Task: estimate the SevenNet-l3i5 (machine-learned potential) result for In2Ag3 [Fddd] (remark: without LO-TO splitting).
Answer: highest optical phonon frequency at Γ 139 cm⁻¹

Q: What does MACE-MPA-0 (machine-learned potential) give for Al3NiLu3Ge2 [P-62m]?
A: The average volume per atom is 18 A^3/atom.

Task: estimate the MACE-MPA-0 (machine-learned potential) result for SrBaGeS4 [P21/m] (-2.4% uniaxial strain along [100]).
Answer: ΔE vs. the undeformed cell 1.678 meV/atom and σ_uniaxial (tensile > 0) -0.771 GPa

Task: estimate the HSE06 hybrid DFT result for NiMoNb2Ti2 [P4mm] (+3% biaxial strain in the (110) plane).
Answer: DOS near E_F (about ±0.2 eV) 0.767 states/eV per atom

Task: estimate the LAK result for TiHfCa3O7 [I4mm] (at 16 GPa).
Answer: computed direct band gap 2.919 eV

Task: estimate the HSE06 hybrid DFT result for Ni3Mo [P63/mmc].
Answer: average volume per atom 11 A^3/atom
As measured, Ni3Mo (Pmmn) has a volume of 11.90 Å³/atom (diffraction).

Task: estimate the HSE06 hybrid DFT result for CrNiF5 [C2/c].
Answer: average volume per atom 12 A^3/atom

Task: estimate the BEEF-vdW result for strontium orthosilicate (Sr2SiO4) [I4/mmm] (remark: without LO-TO splitting).
Answer: highest optical phonon frequency at Γ 583 cm⁻¹

Task: estimate the AM05 result for Li4SiGeS6 [P1].
Answer: average volume per atom 20 A^3/atom

Task: estimate the r2SCAN meta-GGA result for PbInTlCaCl6 [R3].
Answer: average volume per atom 32 A^3/atom

Task: estimate the r2SCAN+D3(BJ) result for CdSiN2 [P-6m2] (on the lattice of ZnSiN2).
Answer: computed band gap 0.0 eV

Task: estimate the GFN1-xTB (tight binding) result for ZrSi4C5 [R3m].
Answer: average volume per atom 12 A^3/atom

Task: estimate the HSE06+D3(BJ) result for C26H10F4S4 [P21/c] (at 1.5 GPa).
Answer: average volume per atom 10 A^3/atom
In the lab, C26H10F4S4 (P21/c) at ambient pressure shows a volume of 11.46 Å³/atom (113 K, diffraction).

Task: estimate the HSE06 hybrid DFT result for Cu7Ag [Fm-3m].
Answer: lowest Γ-point phonon frequency excluding acoustic modes (imaginary reported as negative) 86.02 cm⁻¹

Q: What does PET-OMAD-S (machine-learned potential) give for ZnHg2PbSe4 [R3m]?
A: The E_form is -0.3 eV atom⁻¹.

Q: What does r2SCAN meta-GGA give for MoWTaN3 [R3]?
A: The E_form is -0.6 eV atom⁻¹.

Task: estimate the DFT (PBEsol) result for SrMnNiGe2 [F222] (F222 order) (remark: doubtful).
Answer: average volume per atom 18 A^3/atom

Task: estimate the PET-OMat-S (machine-learned potential) result for CuCo8 [I4/mmm].
Answer: elastic stiffness c44 128.2 GPa, Voigt-Reuss-Hill Poisson ratio ν_VRH 0.290, polycrystalline longitudinal sound velocity 5.638 km/s, polycrystalline transverse sound velocity 3.065 km/s and Θ_D (elastic) 458.6 K

Task: estimate the MS2 result for AlNiTcTi [F-43m].
Answer: E_form -0.6 eV atom⁻¹

Q: What does r2SCAN meta-GGA give for CoIr2Zr [P4/mmm] (-3.6% biaxial strain in the (100) plane)?
A: The unit cell dimension c is 3.709 Å, the crystal density is 15.80 g/cc, the mean NN distance is 2.640 Å, the minimum first-shell distance around Zr is 2.640 Å, the maximum distance from Zr to its first-shell neighbors is 2.755 Å and the lattice strain Δd/d_0 of the (100) planes is 3.477 %.

Task: estimate the r2SCAN meta-GGA result for AlCd2LiTe4 [I-42m].
Answer: average volume per atom 33 A^3/atom

Task: estimate the OFR2 result for NiW3TaSi7 [Pmm2] (remark: doubtful: it includes the strain energy of another functional's geometry).
Answer: E_form 0.1 eV atom⁻¹

Task: estimate the HLE17 result for Au2NpGe2 [I4/mmm] (+0.75% uniaxial strain along [100]) (remark: not the ground state; doubtful: the cells may be in different spin or electronic states, so their differences needn't come from the stated change).
Answer: magnetic moment per atom 0.9 μB per atom

Task: estimate the r2SCAN meta-GGA result for HfTiTl4Al6 [I-42m].
Answer: crystal density 8.063 g/cc, mean NN distance 2.778 Å, a-axis length 5.986 Å, unit cell dimension c 13.86 Å and mean Tl-site bond distance (CN = 9) 3.048 Å